| Crystal | Symmetry | Theory | Volume per atom [Å^3/atom] | experiment |
|---|---|---|---|---|
| CaGaGeH | P3m1 | PBEsol | 17.0 | volume = 17.90 Å³/atom (diffraction) |
| PbZrBr6 | P312 | r2SCAN+D3(BJ) | 35.1 | - |